Calculated properties

* Ga$_{4}$PAs$_{2}$Sb in R3m, +2% biaxial strain in the (0001) plane: PET-OMAD-S (machine-learned potential) volume 24.1 Å3/atom
* zinc-blende GeC in F-43m: GFN1-xTB (tight binding) volume 12.4 Å3/atom
* AuBiAsBr in R3m, +1.6% uniaxial strain along [1-100]: PBE+D3(BJ) volume 27.1 Å3/atom
* CaCuO$_{2}$ in P4/mmm: WC volume 11.6 Å3/atom
* HfTa2Ge6 in C222, -3% biaxial strain in the (100) plane: DFT (r2SCAN) volume 15.7 Å3/atom
* InGa$_{2}$P$_{3}$ in I$\bar{4}$m2, +2.25% biaxial strain in the (110) plane: GFN1-xTB (tight binding) volume 23.9 Å3/atom
* Ti$_{2}$IrCo$_{5}$ in Amm2: MACE-MPA-0 (machine-learned potential) volume 12.3 Å3/atom
* dhcp aluminum, at 1.5 GPa: PET-OMAD-S (machine-learned potential) volume 16.0 Å3/atom [observed: Al (Fm-3m) at ambient pressure: volume 16.41 Å³/atom (diffraction)]
* pyrite-type platinum diantimonide in Pa$\bar{3}$: PET-OMat-S (machine-learned potential) volume 23.4 Å3/atom [observed: volume 22.28 Å³/atom (diffraction)]
* MgCd2GeO4 in P3m1: DFT (PBE) volume 15.2 Å3/atom
* sphalerite (zinc sulfide), +1% biaxial strain in the (111) plane: Stillinger-Weber (force field) volume 19.9 Å3/atom [observed: unstrained ZnS (F-43m): volume 19.84 Å³/atom (diffraction)]
* GeSi$_{2}$C$_{2}$ in R3m, +1.6% biaxial strain in the (0001) plane: DFT (PBEsol) volume 12.7 Å3/atom
* BaBi$_{2}$V$_{2}$O$_{9}$ in Cmc2$_{1}$: PBE+U volume 16.1 Å3/atom
* Mo$_{3}$Ru$_{6}$Ni in P3m1: DFT (PBEsol) volume 13.7 Å3/atom
* sodium ferrite (NaFeO$_{2}$) in C2/m, +1% uniaxial strain along [001]: DFT (PBEsol) volume 10.5 Å3/atom [observed: unstrained NaFeO2 (Pna21): volume 13.60 Å³/atom (diffraction)]
* Ti$_{3}$Si$_{3}$N$_{8}$ in Pm: MACE-MPA-0+D3(BJ) (machine-learned potential) volume 11.7 Å3/atom
* PtPb in P63/mmc: DFT (r2SCAN) volume 22.3 Å3/atom [observed: volume 21.49 Å³/atom (diffraction)]
* SnGeSc₂Sb₂S₈ in C222, no. 21: PET-OMat-S (machine-learned potential) volume 23.1 Å3/atom
* RuHfBa₂O₆ in P4/mmm, no. 123: SevenNet-0 (machine-learned potential) (remark: not the ground state) volume 14.2 Å3/atom
* CoCu in P$\bar{6}$m2: DFT (PBEsol) volume 11.0 Å3/atom
* HoCr$_{2}$Fe$_{4}$As$_{6}$ in Cmcm: DFT (PBE) volume 14.8 Å3/atom
* Ti3PtSi4 in Pm, +3% biaxial strain in the (001) plane: DFT (PBE) volume 15.2 Å3/atom
* germanium dioxide (GeO$_{2}$) in I4$_{1}$/amd: CHGNet 0.3.0+D3(BJ) (machine-learned potential) volume 10.6 Å3/atom [observed: GeO2 (P42/mnm): volume 9.26 Å³/atom (diffraction)]
* GaBN$_{2}$ in P$\bar{6}$2m, at 2 GPa: r²SCAN+rVV10 volume 10.7 Å3/atom